Calculated properties

formula & space group & case & functional & remark & average volume per atom [Å³/atom] & lab value \\
\hline
Co2AgCu & I-4m2 & - & PBEsol & - & 12.3 & - \\
MgPb$_{3}$Se$_{3}$Te & #25 & - & SCAN & - & 28.5 & - \\
chalcostibite CuSbS2 & Pnma & -1.2% uniaxial strain along [010] & PBEsol & - & 19.9 & unstrained CuSbS2 (Pnma): volume = 20.70 Å³/atom (diffraction) \\
Ba$_{8}$LaYS$_{10}$ & #75 & - & MACE-MPA-0 (machine-learned potential) & - & 31.4 & - \\
MoCr$_{2}$Ge & #40 & at a pressure of 6 GPa & PBEsol & - & 12.5 & - \\
Fe$_{5}$Co$_{2}$Pt$_{2}$Ni & #99 & biaxially strained by -1.2% in the (100) plane & SevenNet-l3i5 (machine-learned potential) & - & 12.1 & - \\
Zr$_{4}$GaSiC$_{2}$ & #187 & biaxially strained by -1.2% in the (10$\bar{1}$0) plane & r2SCAN & - & 16.3 & - \\
2H-NbS2 & P63/mmc & +0.75% biaxial strain in the (0001) plane & GFN1-xTB (tight binding) & doubtful: it relaxed to a cell whose proportions differ from the given one's by over 8% & 15.8 & - \\